Calculated properties

With r²SCAN, we obtain for an Al₂SbAs(102) slab (I-42d, tetragonal) a surface formation energy of 0.73 J m-2. Calculations on orthorhombic gadolinium scandium oxide with HSE06, of the electrons alone, at long wavelengths yield a refractive index (RI) of 2.050 and a Δn of 0.050. Experiment gives GdScO3 (Pnma) a refractive index of 2.17 (film, ellipsometry at 400 nm). Calculations on Sb₂AsS₂ (C2/m, monoclinic) with r²SCAN yield a bulk modulus K of 26 GPa. With r²SCAN, we obtain for scheelite-type strontium chromate(VI) a κ_lat along the a axis at 300 K from the phonon Boltzmann equation in r2SCAN of 2.92 W/(m·K), a b-axis κl at T = 300 K obtained by solving the BTE with the r²SCAN functional of 2.92 W/(m·K), a phonon thermal conductivity along the c axis at 300 K from r2SCAN Boltzmann transport calculations of 2.13 W/(m·K), a phonon mean free path at which the normalized cumulative κL reaches 0.5 (BTE with r2SCAN, T = 300 K) of 7.5 nm, an isotope-pure κph at T = 300 K, averaged over directions (BTE, r2SCAN) of 2.67 W/(m·K) and a four-phonon contribution to the total scattering rate of heat-carrying phonons at 300 K (BTE, r2SCAN) of 13.6 %.